Compound; Space group; Case; Theory; Result; measured
platinum diantimonide; Pnnm; spin-paired calculation; r2SCAN+rVV10; "density 10.31 g/cm³; cohesive energy 4.42 eV/atom; states at Fermi level 0.168 per eV per atom"; PtSb2 (Pa-3): density 10.964 g/cm³ (300 K)
intermetallic HfMnZn2; P63/mmc; -; r2SCAN; volume 15.8 Å³ per atom; -
potassium copper nickel sulfide KCu2Ni2S3; Pmm2; -; r2SCAN; "density 4.70 g/cm³; energy above competing phases 107 meV/atom; cohesive energy 3.84 eV/atom; states at Fermi level 0.41 per eV per atom"; -
La2Sc3Ni5; Pmm2; -; r2SCAN; volume 18.4 Å³ per atom; -
hafnium germanide HfGe3; Cmcm; -; r2SCAN; volume 19.5 Å³ per atom; -
magnesium hafnium oxide Mg3HfO5; Pc; -; r2SCAN; volume 10.5 Å³ per atom; -
cesium strontium cadmium iodide Cs2SrCdI6; P21/c; -; HSE06; calculated least direct gap 3.53 eV; -
manganese aluminum germanide MnAl3Ge; Pmm2; spin-paired calculation; r2SCAN; calculated band gap 0.00 eV; -
TiGe3N5; Pnma; -; r2SCAN+rVV10; net moment 0.00 μB per atom; -
AgFeO(SeO3); P-1; -; r2SCAN+U+rVV10; volume 13.3 Å³ per atom; -
indium metal; I41/amd; -; r2SCAN; "density 7.05 g/cm³; cohesive energy 2.40 eV/atom; states at Fermi level 0.432 per eV per atom"; "In (A6, I4/mmm): density 7.31 g/cm³ (298 K); In (I4/mmm): cohesive energy 58 kcal/mol (298 K)"
cesium europium fluoride CsEu2F7; Cmmm; -; r2SCAN+rVV10; volume 18.6 Å³ per atom; -
α-selenium(I) bromide; -; -; r2SCAN+rVV10; volume 32.0 Å³ per atom; volume 31.48 Å³/atom (diffraction)
Zr2SnO6; P21/c; -; r2SCAN+rVV10; calculated least direct gap 4.34 eV; -
Ba2TeF2; I4/mmm; -; r2SCAN+rVV10; volume 26.4 Å³ per atom; -
niobium sulfide Nb5S8; P312; -; r2SCAN+rVV10; volume 18.5 Å³ per atom; -
ordered AgHg0.5Zn0.5Cl2; I-42m; -; GW (G0W0@HSE06); calculated band gap 3.87 eV; -
intermetallic Y2Rh3AuHg2; Pmmm; -; the RPA on the bulk modulus (on r2SCAN's orbitals); bulk modulus by the RPA 132 GPa; -
NbVF6; P2/c; -; r2SCAN+U; "largest atomic moment 2.10 μB; magnetisation 0.40 T; size of the spin polarisation at Fermi level 100 %; lead of parallel spins over the best other order 10.1 meV per magnetic atom"; -
Li9MnFe6(PO4)8; Pm; -; r2SCAN+U; "shear modulus 49 GPa; Young's modulus 126 GPa"; -
manganese iron vanadium fluoride Mn3FeV2F12; P2; transition: Curie; r2SCAN+U fit to orders; "mean-field Curie temperature by the fit to orders 51 K; Curie-Weiss temperature by the fit to orders -25 K; magnon bandwidth by the fit to orders 10 meV; spin-wave stiffness by the fit to orders 23 meV Å²"; -
ordered KBa2SrCrZr0.5Ti0.5Ru2O12; C2/m; -; r2SCAN; net moment 0.00 μB per atom; -
SrCa2C3O; Pnma; -; r2SCAN; net moment 0.00 μB per atom; -
barium yttrium germanide BaYGe2; Cmcm; -; r2SCAN; energy of formation -0.80 eV per atom; -
Sn5C; R-3m; -; r2SCAN; "density 5.16 g/cm³; energy above competing phases 58 meV/atom; cohesive energy 3.93 eV/atom; states at Fermi level 0.07 per eV per atom"; -
MnRu; P-6m2; -; r2SCAN; "largest atomic moment 3.43 μB; magnetisation 0.00 T; size of the spin polarisation at Fermi level 0.00 %; lead of parallel spins over the best other order -263 meV per magnetic atom"; -
titanium germanide Ti6Ge; C2/m; spin-paired calculation; r2SCAN; "density 5.14 g/cm³; cohesive energy 4.77 eV/atom; states at Fermi level 1.181 per eV per atom"; -
Ca4TiSi4O14·5H2O; P1; -; HSE06; calculated least direct gap 4.12 eV; -
intermetallic RbSrBi6; Fm-3m; -; r2SCAN+rVV10; "density 9.23 g/cm³; cohesive energy 2.56 eV/atom; states at Fermi level 0.543 per eV per atom"; -
bismuth aluminum oxide BiAlO3; P-1; -; G0W0 with spin-orbit coupling; calculated band gap 4.11 eV; -
CuZnO2; C2/m; -; r2SCAN; net moment 0.00 μB per atom; -
intermetallic TaV2In; Pm-3m; -; r2SCAN; "largest atomic moment 2.07 μB; magnetisation 0.00 T; lead of parallel spins over the best other order -325 meV per magnetic atom"; -